Formula	Symmetry	Case	Functional	Remark	Result	experiment
Co6BPb2	#225	-	r²SCAN	-	crystallographic density D_x 10.84 g/cm3; average nearest-neighbor distance 2.186 Å; cell length a 7.815 Å; average bond length from Pb to its 12 closest atoms 2.764 Å	-
Nb5Cr4Fe	P4/mmm	(110) surface, 6.5 Å film	PBEsol	-	total magnetic moment per atom 0.5 μB per atom	-
Sc4NiCu2Ga	R-3m	(11-20) surface, 9.1 Å film	r2SCAN+rVV10	-	electronic density of states near the Fermi level (within about 0.2 eV) 0.676 states/eV per atom	-
low-temperature orthorhombic sodium cyanide(001)	#59	19.4-Å-thick slab	MS1	-	E_vac − E_VBM 7.6 eV	-
Fe2NiGa	I4/mmm	-	r²SCAN	-	total magnetic moment per atom 1.3 μB per atom	Fe2NiGa (inverse Heusler, Hg2CuTi type, F-43m): saturation moment per atom 1.222 μB (SQUID magnetometry)
PoSe3(001)	#229	8.8-Å-thick slab	WC	doubtful: it includes the strain energy of another functional's geometry	γ_surf 0.3 J/m²	-
Be2SeTe(110)	#122	5.7-Å-thick slab	PBEsol+D3	-	EA 4.4 eV	-
ZnAlAsS	#160	Cd atom occupying an Al lattice site, 1 of 16 replaced	r2SCANh	doubtful: the k-mesh, or the interpolation on it, may be too coarse	calculated widest DOS gap near the Fermi level E_F 1.644 eV; total magnetization of the cell 1 μ_B; maximum site-projected spin moment 0.087 μ_B	-
disilver trioxide(110)	#43	12.1-Å-thick slab	PBEsol	-	E_vac − E_VBM 6.2 eV	-
Ba2Ag6As5	#139	neutral vacant Ag site (4-fold site), 26-atom supercell	PBEsol	-	electronic density of states near the Fermi level (within about 0.4 eV) 0.269 states/eV per atom	-
Hf3In	#194	-	SevenNet-0 (machine-learned potential)	-	formation energy per atom -0.1 eV/atom	-
Rb3NbSe2Te2	Fmm2	-	r²SCAN	-	formation energy per atom -1.2 eV/atom	-
Ga8P7As	#1	neutral vacant Ga site (site 5 of 8), 32-atom supercell	HSE06	doubtful: the moment doesn't fit the electron count, so bands are partly filled on this k-mesh	calculated widest DOS gap near the Fermi level E_F 1.542 eV; calculated E_LUMO − E_HOMO 0.000 eV; total magnetization of the cell 0.746 μ_B; maximum site-projected spin moment 0.386 μ_B	-
ZrTiN	#59	-	r²SCAN	-	electronic density of states near the Fermi level (within about 0.4 eV) 0.664 states/eV per atom	-
Nb12Pd3In	#47	neutral vacant Pd site (site 1 of 2), 32-atom supercell	PBEsol	-	electronic density of states near the Fermi level (within about 0.4 eV) 1.099 states/eV per atom	-
ZnAl	#129	-	HSE06	doubtful	electronic density of states near the Fermi level (within about 0.4 eV) 0.298 states/eV per atom	-
BaSi4O9	P-6c2	Pt substituting for Si (6-fold site), 1 in 8	LDA	doubtful: it includes the strain energy of another functional's geometry	ΔE_sub 7.6 eV	-
In2GaP3	#31	Zn atom occupying a Ga lattice site, 1 of 4 replaced	MACE-MPA-0 (machine-learned potential)	-	ΔE_sub 0.2 eV	-
D022 tantalum trialuminide	#139	W atom occupying a Ta lattice site, 1 of 9 replaced	v2-sregTM	-	electronic density of states near the Fermi level (within about 0.4 eV) 0.203 states/eV per atom	-
Fe2Ge(100)	#139	7.6-Å-thick slab	r²SCAN	-	total magnetic moment per atom 1.8 μB per atom	-
SnSb3	R-3m	Si substituting for Sb, 1 in 24	MACE-MPA-0 (machine-learned potential)	doubtful	ΔE_sub 0.7 eV	-
ThCr2Si2-type BaRu2As2(101)	-	3.9-Å-thick slab	rev-vdW-DF2	-	E_vac − E_VBM 4.3 eV	-
H3OBr	-	neutral vacant H site in a sheet, 35-atom supercell	r2SCAN+D3(BJ)-ATM	doubtful	E_vac − E_VBM 7.6 eV	-
Zr6Ti12O	#166	neutral H at an interstitial site, pure-element reservoirs, 38-atom supercell	r²SCAN	-	energy of formation -0.5 eV	-